## Fe4Co3Pt in Cmmm, under uniaxial strain of -1% in the [010] direction
PBE results
average volume per atom: 12 Å^3/atom

## WC-type NbN in P-6m2, at 6 GPa
MACE-MPA-0 (machine-learned potential) results
average volume per atom: 11 Å^3/atom
observed: NbN (P-6m2) at ambient pressure: volume 10.44 Å³/atom (diffraction)